Task: estimate the HSE06 result for tetragonal Rb2KScF6.
Answer: calculated Eg^dir 8.838 eV

Task: estimate the GLLB-SC result for CaBe2As2 (P-3m1).
Answer: calculated Eg^dir 2.376 eV

Task: estimate the HSE06@PBE result for Ga4Te2SeS (Pm).
Answer: calculated Eg^dir 1.179 eV

In the lab, unstrained InGaO3 (β-Ga2O3 type, C2/m) shows a band gap of 3.3 eV (approximate).
Task: estimate the PBEsol result for hexagonal InGaO3 (P63/mmc) (+1% uniaxial strain along [0001]).
Answer: calculated Eg^dir 1.708 eV

Task: estimate the optB88-vdW result for ordered Sb2Se0.5Te2.5 (R-3m) (remark: doubtful: the gap is so narrow that the bands may be crossed or inverted).
Answer: calculated Eg^dir 0.024 eV

Q: What does r2SCAN give for antifluorite K2O (Fm-3m)?
A: The calculated Eg^dir is 2.747 eV.

Q: What does PBEsol give for Ga2InN3 (gallium indium nitride) (P-3m1)?
A: The calculated Eg^dir is 1.257 eV.

Task: estimate the HSE03 result for Ba2TiSnO6 (barium titanium tin oxide) (P4/mmm) (at 8 GPa).
Answer: calculated Eg^dir 4.275 eV

Task: estimate the GLLB-SC result for Zn3SeTe2 (P3m1).
Answer: calculated Eg^dir 1.278 eV

Q: What does GW (G0W0 from PBE) give for TlPbBr3 (thallium lead bromide) (Pm-3m)?
A: The calculated Eg^dir is 2.278 eV.

Task: estimate the vdW-DF-C09 result for GeSi2N4 (P21/m) (at 15 GPa).
Answer: calculated Eg^dir 4.276 eV

As measured, SiO2 (P42/mnm) has an optical gap of 8.75 eV (single crystal, 290 K, optical absorption threshold).
Q: What does RPBE give for orthorhombic tridymite (SiO2) (C2221)?
A: The calculated Eg^dir is 6.163 eV.